crystal  space group  system  method  result  experiment
MgB2 (magnesium diboride)  I41/amd  -  r2SCAN+rVV10  bulk elastic modulus 161 GPa  MgB2 (P6/mmm): bulk modulus = 151 GPa
CrB-type strontium monosilicide  Cmcm  -  r2SCAN  spectral width of the hyperbolic region 0.00 eV; CIE 1976 a,b chroma 6; L* 69; a* -6; b* (yellowness/blueness) 2; smallest principal value of ħω_p 1.44 eV  -
full-Heusler ScCo2Sn  -  -  r2SCAN  maximum local magnetic moment 1.31 Bohr magnetons; magnetic polarization J 0.00 T; magnitude of the spin polarization at the Fermi level 0.00 %; lowest energy among non-FM spin configurations, referenced to FM -57 meV per magnetic atom  ordered moment = 0.55 μB (for Co, magnetization at 5 K), saturation moment per atom = 0.255 μB (at 4.2 or 5 K)
SiS2  P21/c  carriers: electrons  HSE06 with spin-orbit coupling where it matters, at 300 K  n-type DOS effective mass m_d* at the HSE06 level 2.08 m₀  -